Calculated properties

InPt₅Ge (space group P4/mmm, no. 123)
functional: PET-MAD-S 1.6 (machine-learned potential)
GH: 62.12 GPa
polycrystalline Young's modulus (Hill): 166.1 GPa
second-order elastic constant C11: 237.1 GPa
second-order elastic constant C12: 140.9 GPa
second-order elastic constant C13: 134.8 GPa
second-order elastic constant C33: 229.5 GPa

β-beryllium monoxide, -1% uniaxial deformation along [110]
functional: PBEsol
volume per atom: 7.1 Å3/atom
experiment: unstrained BeO (P42/mnm): volume 6.97 Å³/atom (diffraction)

BeCN₂ (space group I4̄2d, no. 122), P = 12 GPa
functional: PET-OMat-S (machine-learned potential)
direction-averaged lattice contribution to the thermal conductivity at 300 K: 27.90 W/m·K
in-plane (⊥ c) lattice thermal conductivity at 300 K: 22.02 W/m·K
κL along the c axis at 300 K: 39.67 W/m·K
κl,avg (300 K, no isotope scattering): 27.95 W/m·K

Y3Ru2Ni (space group P4/mmm), +2% biaxial strain in the (110) plane
functional: SevenNet-0 (machine-learned potential)
volume per atom: 20.1 Å3/atom

GaInSSe (space group Pmn2₁, no. 31)
functional: PBEsol
average electronic part of the relative permittivity: 11.28
orientationally averaged refractive index in the long-wavelength limit: 3.359

Ga2S3 (space group Imm2), +1% biaxial strain in the (001) plane, other dimensions held
functional: B1WC
calculated Eg^dir: 2.620 eV
experiment: unstrained Ga2S3 (α, monoclinic, Cc): optical gap 3.44 eV

KAg2YCl6 (space group R-3)
functional: r²SCAN
remark: without LO-TO splitting
top zone-centre optical mode: 254 1/cm

Ni₂Co₂AsP (space group Imma, no. 74)
functional: r²SCAN
average distance d_avg from As to the 5 nearest atoms: 2.282 Å

BaGe2F6 (space group Immm)
functional: PBEsol
ΔHf: -2.54 eV per atom

GaZnPdRh (space group Cmm2, no. 35)
functional: HSE06
volume per atom: 13.8 Å3/atom

Ti3GaB (space group Pm-3m)
functional: HSE06
GH: 114.0 GPa
polycrystalline Young's modulus (Hill): 271.1 GPa
second-order elastic constant C11: 355.3 GPa
second-order elastic constant C12: 40.13 GPa
second-order elastic constant C44: 91.60 GPa
VRH Poisson's ratio: 0.189

Ta₂Si₃C₄Ge (space group I4̄m2, no. 119), ε_biax = -4.5% in the (110) plane
functional: r²SCAN
near-Fermi-level density of states (DOS, window half-width ≈ 0.2 eV): 0.509 states/eV per atom
⟨σ∥⟩ (tension positive): -9.772 GPa